Simulation summary

trigonal BaSi2, under uniaxial strain of +2.4% in the [0001] direction, other dimensions fixed | PET-OMat-S (machine-learned potential) | lowest zone-centre optic mode frequency (negative when imaginary) 142.2 cm^-1
cubic CrAl (space group Pm-3m) | LDA (remark: not the ground state; without LO-TO splitting) | maximum zone-center phonon frequency (no LO-TO splitting) 340 cm^-1
triclinic Ag2InScSe3S (space group P1) | PET-MAD-S 1.6 (machine-learned potential) | bulk modulus K 47 GPa
trigonal Sr3Ti2ZrO9 (space group P-3m1), biaxial ε_∥ = +1.2%, (0001) plane | rigid-ion Morse (force field) | strain-induced change in total energy 3.809 meV atom⁻¹ | average in-plane stress (tensile positive) 3.906 GPa
tetragonal HgZnSn2Sb4 (space group I-4) | GAM | elastic modulus C44 22.89 GPa | ν_VRH 0.256 | longitudinal wave velocity of the polycrystalline aggregate 3.115 km s⁻¹ | transverse wave speed c_T in a polycrystalline solid 1.784 km s⁻¹ | elastic-constant Debye temperature T_D 177.7 K
rhombohedral BaAgZn2 (space group R3m) | r2SCAN+SOC | ΔE_f -0.2 eV atom⁻¹
rhombohedral Na2RuCl6 (space group R-3) | PBEsol (remark: doubtful: it includes the strain energy of another functional's geometry) | ΔE_f -1.1 eV atom⁻¹
rhombohedral Zn2SnSiO6 (space group R3), biaxial ε_∥ = +2.4%, (11-20) plane | HSE06 | calculated band-gap energy 3.6 eV
cubic ScCo4Zn (space group F-43m) | r2SCAN | ΔE_f -0.2 eV atom⁻¹
Cd2HgZnTe4 (space group P3m1), +2.25% shear strain between [0001] and [11-20] | HSE06 | calculated minimum vertical band gap 0.974 eV | strain-induced change in total energy 0.738 meV atom⁻¹ | shearing stress (τ) 0.311 GPa
monoclinic NaAgO2 (space group C2/c) | SevenNet-l3i5 (machine-learned potential) | ΔE_f -0.6 eV atom⁻¹
tetragonal Ti2RuZn (space group P4/mmm) | HSE06 (remark: without LO-TO splitting) | maximum zone-center phonon frequency (no LO-TO splitting) 320 cm^-1
rhombohedral Ta2InC (space group R3m) | PBEsol (remark: without LO-TO splitting) | maximum zone-center phonon frequency (no LO-TO splitting) 674 cm^-1
cubic Sc4As3N (space group Pm-3m) | PET-OMAD-S (machine-learned potential) | VRH shear modulus G 66.83 GPa | modulus of elasticity (Hill average) 165.1 GPa | largest normal-mode wavenumber at the simulation cell's Brillouin-zone center 317.9 cm^-1 | ν_VRH 0.235 | longitudinal wave velocity of the polycrystalline aggregate 6.305 km s⁻¹ | transverse wave speed c_T in a polycrystalline solid 3.711 km s⁻¹
trigonal RbCdInF6 (space group P312) | r2SCAN | lowest zone-centre optic mode frequency (negative when imaginary) 63.56 cm^-1 | average ε_∞ 1.994 | static refractive index n(0) averaged over directions 1.412 | n_e − n_o -0.059
trigonal RbNiAsF6 (space group P3), with the lattice vectors of RbNiSbF6 | optPBE-vdW | net magnetization 0.2 μB per atom
tetragonal CoPdCu2N (space group P4/mmm) | PBEsol | bulk modulus K 206 GPa
tetragonal SrAgZn (space group P4/nmm) | PBEsol | calculated band-gap energy 0.0 eV
SbGa3NAs3 (space group Pm) | r2SCAN | Sb-site bond distance averaged over the first neighbor shell 2.257 angstrom
ZrWS3Se (space group P3m1) | rVV10 | bulk modulus K 43 GPa
orthorhombic Zr2TeS (space group Pmc21) | OFR2 | mean atomic volume 22 Å³/atom
orthorhombic TaNbAsSb (space group Imm2) | PET-OMat-S (machine-learned potential) | mean atomic volume 20 Å³/atom
tetragonal RuIrGa2 (space group P4/mmm) | AM05 | DOS near E_F (about ±0.2 eV) 0.465 states/eV per atom | mean Fermi speed 5.219 10⁵ m/s
monoclinic K2Pb2Se3 (space group C2/m) | TM | calculated band-gap energy 1.0 eV
Hg4SnSe5 (space group I4/mmm) | MACE-MPA-0 (machine-learned potential) | lowest zone-centre optic mode frequency (negative when imaginary) 22.36 cm^-1
orthorhombic Ba2ZnO3 (space group Pnma) | rigid-ion Morse (force field) | bulk modulus K 68 GPa
hexagonal ZrCu5 (space group P6/mmm) | PBEsol | DOS near E_F (about ±0.2 eV) 0.861 states/eV per atom | isotropically averaged Drude plasma energy 4.494 eV | ab-plane unscreened plasma frequency 4.178 eV | c-axis Drude plasma frequency 5.067 eV | product of resistivity and electron mean free path, averaged over directions 8.660 10⁻¹⁶ Ω m² | basal-plane ρλ 9.734 10⁻¹⁶ Ω m²
trigonal MgCrTeO6 (space group P312) | SevenNet-l3i5 (machine-learned potential) | bulk modulus K 104 GPa
tetragonal Ba2TlSbO6 (space group I4/m), pressurized to 4 GPa | r2SCAN | lowest zone-centre optic mode frequency (negative when imaginary) 45.49 cm^-1
Mo2BP (space group P63/mmc) | LDA | calculated band-gap energy 0.0 eV
rhombohedral MoGeO2 (space group R-3m) | SevenNet-0 (machine-learned potential) (remark: doubtful: it relaxed to a cell whose proportions differ from the given one's by over 8%) | bulk modulus K 79 GPa
chalcopyrite AgGaS2 (space group I-42d), +0.75% uniaxial strain along [001] | HSE06 | calculated band-gap energy 2.2 eV; vs expt.: unstrained AgGaS2 (I-42d): band gap = 2.58 eV